Computed values

formula & space group & case & measured & theory & result \\
\hline
arsenopyrite-type CoSb$_{2}$ & - & uniaxial strain ε = -1.2% along [100] & CoSb2 (P21/c): a = 6.508, b = 6.388, c = 6.543 Å (powder, on the paper's own axes); unstrained CoSb2 (P21/c): density = 8.34 g/cm³ (300 K) & GGA-PBEsol & a 6.361 Å; b lattice parameter 6.335 Å; lattice parameter c 6.469 Å; ρ 8.607 g/cm^3; mean nearest-neighbour distance 2.498 Å; shortest Co–neighbor distance in the first coordination shell 2.476 Å \\
Fe3CoPt4Ni4 & Pmm2 & - & - & GGA-PBE & magnetization M 1.25 μB per atom \\